Q: What does OFR2 give for Cs4Cd2SnSi (#38)?
A: The average volume per atom is 41.7 Å3/atom.

Task: estimate the DFT (PBEsol) result for Ba2Li3Ge (#166).
Answer: average volume per atom 27.0 Å3/atom

Q: What does r²SCAN+rVV10 give for MgMoSe4 (#15) (+1.5% biaxial strain in the (010) plane)?
A: The average volume per atom is 24.8 Å3/atom.

Task: estimate the r2SCAN meta-GGA result for CaLaCuGa (#216).
Answer: average volume per atom 24.5 Å3/atom

Q: What does PET-OMAD-S (machine-learned potential) give for HfNbCN (#123)?
A: The average volume per atom is 11.3 Å3/atom.

Q: What does HSE06 hybrid DFT give for GdSnN (P4/nmm)?
A: The average volume per atom is 23.0 Å3/atom.

Q: What does PET-OMat-S (machine-learned potential) give for FePtNi (#107) (+2.4% biaxial strain in the (110) plane)?
A: The average volume per atom is 13.1 Å3/atom.

Task: estimate the r2SCAN meta-GGA result for Ca3InO (#221) (at 2 GPa).
Answer: average volume per atom 22.2 Å3/atom

Task: estimate the SevenNet-l3i5 (machine-learned potential) result for MgZrSe2 (#194).
Answer: average volume per atom 21.0 Å3/atom

Task: estimate the DFT (PBEsol) result for Ti3Si (#63).
Answer: average volume per atom 15.1 Å3/atom

Task: estimate the SevenNet-0 (machine-learned potential) result for Li3AgSn2O6 (#4).
Answer: average volume per atom 14.1 Å3/atom

Task: estimate the r2SCAN meta-GGA result for VGaO2 (#166) (remark: doubtful: the cells may be in different spin or electronic states, so their differences needn't come from the stated change).
Answer: average volume per atom 10.9 Å3/atom

Q: What does PET-MAD-S 1.6 (machine-learned potential) give for Au5Ag (#189)?
A: The average volume per atom is 17.8 Å3/atom.

Task: estimate the DFT-LDA result for BaPt2Cd (#166).
Answer: average volume per atom 24.6 Å3/atom

Q: What does PET-OMAD-S (machine-learned potential) give for Au4SnPbSb4 (#12)?
A: The average volume per atom is 24.0 Å3/atom.

Task: estimate the DFT (PBEsol) result for InAl2N3 (#119) (+1.5% uniaxial strain along [110]).
Answer: average volume per atom 12.0 Å3/atom

Task: estimate the r2SCAN meta-GGA result for MgNiO2 (#141) (remark: not the ground state).
Answer: average volume per atom 9.2 Å3/atom

Q: What does SCAN give for L12 Pt3Ga (Pm-3m)?
A: The average volume per atom is 14.4 Å3/atom.
Measurements on Pt3Ga (P4/mbm) find a volume of 14.76 Å³/atom (diffraction).

Task: estimate the r2SCAN meta-GGA result for La2Pd2SnAs (#187) (at 2 GPa).
Answer: average volume per atom 23.8 Å3/atom

Q: What does DFT (PBEsol) give for MgTiPt2 (#123)?
A: The average volume per atom is 15.2 Å3/atom.

Q: What does vdW-DF3-opt2 give for ZrTiAg2Cu2In2 (#115)?
A: The average volume per atom is 17.1 Å3/atom.

Q: What does MACE-MPA-0 (machine-learned potential) give for Li3PS4 (#121)?
A: The average volume per atom is 19.7 Å3/atom.

Q: What does MS-B86bl give for BaCuAlSi2 (#119)?
A: The average volume per atom is 19.8 Å3/atom.

Q: What does SCAN give for MgRh2CuB (#123)?
A: The average volume per atom is 12.9 Å3/atom.